First-principles data

[revTPSS] V2CAs in P63/mmc: cell length a = 3.082 Å, c = 11.302 Å [experimental value: a = 3.11, c = 11.3 Å (MAX phase)]
[r2SCAN] VMoO5 in P4/n: cell length a = 6.592 Å, c = 4.332 Å [experimental value: a = 6.608 Å]
[OFR2] C15 ZrCr2: cell length a = 7.084 Å [experimental value: a = 7.19 Å (C15, baked, X-ray diffraction)]
[SCAN] Cs2Ag2TiS4 in P42/mcm: cell length a = 6.026 Å, c = 13.745 Å [experimental value: a = 6.024, c = 13.566 Å (153 K, X-ray diffraction)]